## VO2(B) (C2/m), share: 15
HSE06 with 15% exact exchange results
energy gap Eg from HSE06 with a mixing parameter of 15%: 0.00 eV
experiment: band gap = 0.6 eV (give or take 0.1, in a phase that strain holds, at an unstated temperature, by infrared spectroscopy and ellipsometry, on a twinned crystal)

## Ti7NbS24 (Cm), share: 15
HSE06 with 15% exact exchange results
energy gap Eg from HSE06 with a mixing parameter of 15%: 0.00 eV